At the r2SCAN meta-GGA level, a two-dimensional crystal of AlGa3Te2Se2 (remark: doubtful) shows an electron affinity χ of 3.46 eV.

According to DFT (PBE), the (110) surface of RuNiGe2 (space group P4/mmm) (8.6 Å film) has a surface energy σ of 0.71 J m-2.

At the DFT (PBEsol) level, a substitutional phosphorus impurity at the sulfur site (site 3 of 4) in 8H-ZnS (space group P63mc) (4.17% P doping) shows a computed widest band gap in the vicinity of the Fermi level of 1.779 eV and a computed energy gap between occupied and unoccupied states of 0.000 eV. In the lab, undoped ZnS (8H, P63mc) shows a band gap of 3.83 eV.

At the DFT (PBEsol) level, B11 TiAg shows a formation energy from the elements of -0.08 eV atom⁻¹. Experiment gives it a formation enthalpy of -3.199 kJ/mol (powder, direct synthesis calorimetry).

According to DFT-LDA, Ba2CaPbZr4O12 (space group I4/mmm) (remark: doubtful: the cell and its end members may not have kept one structure) has a mixing energy relative to BaPbZr2O6 and BaCaZr2O6 in the P4/mmm structure of 0.917 meV/atom.

At the DFT (PBEsol) level, the (101) surface of ZnGa2S4 (zinc gallium sulfide) (space group I-42m) (9.3 Å thick) shows an electron affinity χ of 4.22 eV.

At the DFT (PBE) level, Li2CdCl4 (lithium cadmium chloride) (space group Fd-3m) shows a volume per atom of 22.3 Å³/atom.

According to r2SCAN+SOC, Nb2Br5Cl3 (space group Cm) has a computed band gap of 1.04 eV.

At the HSE06@PBE level, neutral antisite sulfur on the selenium sublattice (site 2 of 2) in SnSSe (space group P3m1) (periodic cell with 24 atoms) shows a computed widest band gap in the vicinity of the Fermi level of 1.050 eV and a computed energy gap between occupied and unoccupied states of 1.050 eV. As measured, SnSSe (alloy, P-3m1) has a band gap of 1.59 eV (nanostructure, diffuse reflectance).

According to revPBE, TaMoN2 (tantalum molybdenum nitride) (space group P-6) (remark: doubtful: it includes the strain energy of another functional's geometry) has a formation energy from the elements of -0.49 eV atom⁻¹.

At the HSE06 hybrid DFT level, a substitutional fluorine impurity at the oxygen site (site 5 of 6) in MgSnO2 (magnesium tin oxide) (space group Cm) (substitution level 1/16) shows a computed widest band gap in the vicinity of the Fermi level of 1.270 eV, a computed energy gap between occupied and unoccupied states of 0.625 eV, a total spin magnetic moment of the cell of 1 Bohr magnetons and a largest local spin magnetic moment μ_spin of 0.022 Bohr magnetons.

According to PBE+D2, a two-dimensional crystal of Sc2Te3 (scandium telluride) (space group R-3m) (2 layers thick) has an electron affinity χ of 4.84 eV.

According to DFT (PBEsol), the (11-20) surface of In4NP2As (space group R3m) (8.1 Å thick) has an electron affinity χ of 4.46 eV.

At the DFT (PBE) level, ordered Al0.5In0.5N (space group P4/mmm) shows a mixing energy relative to AlN and InN in the Fm-3m structure of 296.4 meV/atom.

At the r2SCAN meta-GGA level, a two-dimensional crystal of BN (space group Fmm2) (1-layer slab) shows an IP of 6.05 eV.

At the DFT (PBEsol) level, the (11-20) surface of intermetallic Ru2PtNi (space group P3m1) (4.0 Å thick) shows a DOS within ~0.2 eV of EF of 1.756 states/eV per atom, a spin polarisation of the electronic states near the Fermi level of -12.66 % and a largest local spin magnetic moment μ_spin of 0.506 Bohr magnetons.

According to MACE-MPA-0+D3(BJ) (machine-learned potential), a substitutional selenium impurity at the tellurium site (site 2 of 6) in BiSb2Te3 (space group P3m1) (substitution level 1/18) has a substitution energy of -0.17 eV.

According to DFT (PBE), the (11-20) surface of PbSnSSe (space group R3m) (6.4 Å thick) has an electron affinity χ of 3.91 eV.

At the rev-vdW-DF2 level, a two-dimensional crystal of ZrSnS2Se2 (space group P2/m) (1-layer slab) shows a DOS within ~0.2 eV of EF of 0.177 states/eV per atom.

At the DFT (PBE) level, Ir4Pd2ZnCuB4 (space group P1) shows a DOS within ~0.4 eV of EF of 0.327 states/eV per atom and a mixing energy relative to Ir2PdCuB2 and Ir2PdZnB2 in the Cc structure of -2.648 meV/atom.

According to LAK, the (100) surface of stishovite (SiO2) (space group P42/mnm) (10.5 Å film) has a computed band gap of 5.50 eV. Measurements on bulk SiO2 (P42/mnm) find an optical gap of 8.75 eV (single crystal, 290 K, optical absorption threshold).

According to PET-MAD-S 1.6 (machine-learned potential), the (010) surface of In3PAsSb (space group Cm) (8.7 Å thick) has a surface energy σ of 0.54 J m-2.

According to DFT (PBE), the (100) surface of CaMn2Ge2 (calcium manganese germanide) (space group I4/mmm) (5.9 Å thick) (remark: doubtful: it includes the strain energy of another functional's geometry) has a surface energy σ of 1.52 J m-2.

According to DFT (PBEsol), the (010) surface of ordered Cd0.75Hg0.25Te (space group Cm) (9.2 Å thick) has an IP of 5.31 eV.